First-principles data

Formula & Space group & Functional & Remark & Formation enthalpy [eV per atom] & experiment \\
\hline
monoclinic cobalt copper telluride Co$_{3}$CuTe$_{4}$ & P2/m & LDA & doubtful: it includes the strain energy of another functional's geometry & -0.09 & - \\
rhombohedral BaSc$_{2}$B$_{2}$O$_{7}$ & R32 & GGA-PBE & - & -2.97 & - \\
tetragonal copper iron fluoride CuFe$_{2}$F$_{6}$ & P4$_{2}$/mnm & PBE+U & - & -2.33 & - \\
hexagonal molybdenum rhenium sulfide MoReS$_{4}$ & P$\bar{6}$m2 & LDA & - & -0.77 & - \\
orthorhombic Zn$_{3}$Se$_{2}$Te & Imm2 & LDA & - & -0.58 & - \\
orthorhombic WMo$_{3}$Se$_{2}$Te$_{6}$ & Imm2 & PET-MAD-S 1.6 (machine-learned potential) & doubtful: it includes the strain energy of another functional's geometry & -0.34 & - \\
B2 GaRu & Pm$\bar{3}$m & MACE-MPA-0 (machine-learned potential) & - & -0.30 & formation enthalpy -70.8 kJ/mol (give or take 0.024, by direct synthesis calorimetry) \\
orthorhombic intermetallic Fe$_{3}$CoPt$_{4}$Ni$_{4}$ & Pmm2 & GGA-PBEsol & doubtful: it includes the strain energy of another functional's geometry & -0.13 & - \\
fluorite-type Al2Cu & Fm-3m & GGA-PBEsol & - & -0.18 & Al2Cu (I4/mcm): formation enthalpy -9.75 kcal/mol, or -0.141 eV/atom (298 K) \\
rhombohedral tin lead germanide SnPbGe$_{2}$ & R3m & GGA-PBEsol & - & 0.16 & - \\
orthorhombic CuSiO$_{3}$ & Ibam & MACE-MPA-0+D3(BJ) (machine-learned potential) & - & -1.97 & - \\
tetragonal TaSbS$_{5}$ & I4mm & MS2 & doubtful: it includes the strain energy of another functional's geometry & -0.12 & - \\